Crystal & Space group & System & observed & Method & Remark & Result \\
\hline
tetragonal Y$_2$Hg$_2$In & P4/mbm & - & - & PBEsol & - & D(E) averaged from about 0.2 eV below to about 0.2 eV above E$_F$ 0.637 states/eV per atom \\
MgGeO$_3$ ilmenite & - & -1% uniaxial strain along [1-100] & - & HSE06 & doubtful & hole effective mass m$_h$* harmonically averaged over directions 1.471 mₑ \\
orthorhombic CdSnAs$_2$ & Ama2 & - & CdSnAs2 (chalcopyrite, I-42d): band gap = 0.26 eV (0 K) & r2SCAN+D3(BJ) & - & calculated band gap 0.00 eV \\
tetragonal Ca$_2$CoO$_2$Cl$_2$ & I4/mmm & - & - & rev-vdW-DF2 & - & magnetic moment 0.29 Bohr magnetons per atom \\
triclinic C$_{10}$H$_5$ClO$_3$ & P-1 & - & - & RS-DDH & - & calculated direct band gap 5.370 eV \\
Al4GaInP2As4 & C2/m & - & - & PBEsol & - & E$_{form}$ -0.19 eV atom⁻¹ \\
MoTe2 & C2/m & - & MoTe2 (P63/mmc): bulk modulus = 39.41 GPa (powder, synchrotron X-ray diffraction in a diamond anvil cell) & LDA & - & compression modulus 44 GPa \\
rhombohedral Ag$_7$Cu & R-3m & -2% biaxial strain in the (0001) plane & - & r2SCAN & doubtful & energy relative to the unstrained structure 8.295 meV/atom \\
SrBiF5 & Immm & - & - & PET-MAD-S 1.6 (machine-learned potential) & - & lowest zone-centre optic mode frequency (negative when imaginary) -117.1 cm^-1 \\
monoclinic Na$_2$BiFeO$_4$ & P2/m & - & - & PBEsol & - & largest on-site spin moment 3.795 μB \\
triclinic C$_5$H$_3$IN$_2$O$_2$ & P1 & at 4 GPa & - & r2SCAN+D3(BJ)-ATM+SOC & - & atomic volume 10.7 Å³/atom \\
tetragonal Zn$_7$STe$_6$ & I-4m2 & - & - & PET-OMat-S (machine-learned potential) & - & Hill shear modulus 21.75 GPa; VRH Young's modulus 56.14 GPa; elastic stiffness c11 80.71 GPa; elastic stiffness c12 19.96 GPa; elastic stiffness c13 34.58 GPa; elastic stiffness c33 62.86 GPa \\
triclinic C$_{26}$H$_8$Br$_2$F$_{14}$N$_2$O$_4$ & P-1 & - & - & r2SCAN+D4 & doubtful & average electron effective mass 3.77 mₑ \\
orthorhombic Ba$_2$Sr$_2$LiZn & Amm2 & - & - & PET-OMat-S (machine-learned potential) & - & lowest zone-centre optic mode frequency (negative when imaginary) 41.94 cm^-1 \\
tetragonal BaF$_2$ & P4/nmm & -1.5% uniaxial strain along [110] & - & PBEsol & - & energy relative to the unstrained structure 0.520 meV/atom; stress along the uniaxial loading direction (positive for tension) -0.642 GPa \\
KCdFBrCl & P1 & - & - & PET-MAD-S 1.6 (machine-learned potential) & - & Hill shear modulus 5.02 GPa; VRH Young's modulus 13.57 GPa; highest zone-center phonon frequency of the computed cell 390.1 cm^-1; relative energy vs. the Pm ordering with 57% heteroatomic pairs 0.587 meV/atom; Poisson's ratio from the Hill-averaged bulk and shear moduli 0.351; polycrystalline longitudinal sound velocity 2.489 km s⁻¹ \\
rhombohedral HgP$_2$ & R3m & - & - & r2SCAN+rVV10 & doubtful & average electron effective mass 0.25 mₑ \\
Zn6SSe2Te3 & Amm2 & - & - & MS1 & doubtful: it includes the strain energy of another functional's geometry & E − E(Pmm2 ordering) 1.128 meV/atom \\
orthorhombic CsAuHgTe$_2$ & Cmme & - & - & evGW@r2SCAN & - & calculated band gap 1.83 eV \\
tetragonal KMnF$_2$Cl$_2$ & P4/mmm & - & - & PBEsol & - & atomic volume 19.6 Å³/atom \\
tetragonal Cu$_8$Ga & I4/mmm & - & - & PET-OMat-S (machine-learned potential) & - & atomic volume 12.1 Å³/atom \\
tetragonal ordered CuGa$_{0.5}$Al$_{0.5}$S$_2$ & I-4 & +1.5% uniaxial strain along [110] & - & PBEsol & - & calculated direct band gap 1.222 eV \\
orthorhombic Ba$_2$ZnAsBi & Cmc2$_1$ & - & - & PBEsol & - & atomic volume 33.1 Å³/atom \\
orthorhombic ordered Sn$_{0.5}$Ge$_{2.5}$Pb & Pmm2 & -2.25% uniaxial strain along [001], other dimensions held & - & MS1 & - & D(E) averaged from about 0.2 eV below to about 0.2 eV above E$_F$ 0.121 states/eV per atom \\